Simulation summary

Calculations on Pt2Al3 (P-3m1) (P = 8 GPa) with DFT-LDA yield a density of states within about 0.2 eV of the Fermi level of 0.170 states/eV per atom.

With DFT (PBEsol), we obtain for ZrPbS (P4/nmm) (remark: doubtful) a density of states at the Fermi level of 0.374 states/eV per atom.

Calculations on HfSiSe (P4/nmm) with PBE+D3(BJ) (remark: without LO-TO splitting) yield a highest zone-center phonon frequency of 341 cm⁻¹.

Calculations on TiMoN2 (P-6) (-1% uniaxial strain along [11-20]) with r2SCAN meta-GGA yield a mean transverse strain of 0.279 %.

Calculations on a nanosheet of NbMoS4 (+2% in-plane uniaxial strain perpendicular to the shortest lattice vector) with PW91 yield a work function of 6.10 eV.

Calculations on Li2PbSiSe4 (Pmm2) (P = 2 GPa) with DFT (PBEsol) yield a lattice constant a of 3.714 Å, a lattice constant b of 5.440 Å, a lattice constant c of 7.928 Å, a density of 5.858 g/cm³, a mean distance to the nearest neighbour of 2.595 Å and a mean distance from the Si site to its 6 nearest neighbours of 2.610 Å.

Calculations on Pb2MnHgO4 (P4/mmm) (P = 7.5 GPa) with mBJ yield a largest spin moment on one atom of 2.492 μB.

Calculations on Ta3Ru3Ge2Si (P-6) with MACE-MPA-0 (machine-learned potential) (remark: without LO-TO splitting) yield a highest zone-center phonon frequency of 380 cm⁻¹.

Calculations on ScAlN2 (P3m1) with revPBE (remark: doubtful: it includes the strain energy of another functional's geometry) yield a formation energy of -1.33 eV per atom.

Calculations on Si4CSn3 (Pm) (+2.4% uniaxial strain along [100], other dimensions held) with DFT (PBEsol) yield a density of states within about 0.2 eV of the Fermi level of 0.214 states/eV per atom, an energy relative to the unstrained cell of 3.946 meV/atom and a uniaxial stress, positive in tension of 2.561 GPa.

Calculations on Cd2Zn3O5 (R3m) with SevenNet-0 (machine-learned potential) yield a volume of 14.2 Å³ per atom.

With PET-MAD-S 1.6+D3(BJ) (machine-learned potential), we obtain for MgZnAsI (P3m1) a lowest optical phonon at the zone centre (negative if imaginary) of 31.88 cm⁻¹.

With DFT (PBEsol), we obtain for GeSiO4 (C2221) (-1% uniaxial strain along [001]) an energy relative to the unstrained cell of 0.164 meV/atom and a uniaxial stress, positive in tension of -0.402 GPa.

With revTPSS, we obtain for MnBi (P63/mmc) (-1.5% biaxial strain in the (11-20) plane) a density of states within about 0.2 eV of the Fermi level of 0.486 states/eV per atom, a mean Fermi velocity of 5.524 10⁵ m/s, a spin polarisation near the Fermi level of 2.03 % and a largest spin moment on one atom of 3.357 μB. In experiments on MnBi (P63/mmc), the ordered moment is 3.9 μB (for Mn, at 5 K, by neutron diffraction, on a single crystal).

With PBE+D3(BJ), we obtain for CdSnP2 (R3m) (uniaxially strained by -1.6% along [1-100]) a density of states within about 0.2 eV of the Fermi level of 0.123 states/eV per atom.

Calculations on akimotoite (MgSiO3) (R-3) (-3% biaxial strain in the (0001) plane) with HSE06@PBE yield a calculated band gap of 8.76 eV. Experiment gives unstrained MgSiO3 (enstatite, Pbca) a band gap of 8.8 eV (300 K, normal-incidence specular reflectance).

Calculations on a nanosheet of SnPtSe4 with HSE06@PBE yield an electron affinity of 4.43 eV.

Calculations on LuMn2Sb2 (P-3m1) with r2SCAN meta-GGA yield a net magnetic moment of 0.00 μB per atom.

With r2SCAN meta-GGA, we obtain for SiGe5P8 (Pm) (at 2 GPa) a longest distance from Si to its first shell of neighbours of 2.276 Å and a change in volume of -3.040 %.

Calculations on Pb2HfTiO6 (R3m) with SevenNet-0 (machine-learned potential) yield a volume of 13.7 Å³ per atom.

With HSE06@PBE, we obtain for Al3InAs4 (P-43m) (uniaxially strained by -0.5% along [110]) a calculated band gap of 1.88 eV.

Calculations on Al4P2AsSb (Cm) with DFT (PBE) yield a mean distance from the Al site to its 4 nearest neighbours of 2.487 Å.

With PBE+D3(BJ), we obtain for MoSSe (P6_3mc) (under biaxial strain of +2.25% in the (0001) plane) an energy relative to the unstrained cell of 13.49 meV/atom and a mean in-plane stress, positive in tension of 5.198 GPa.

With PW91, we obtain for La2Au4AgGa (R-3m) a volume of 22.2 Å³ per atom.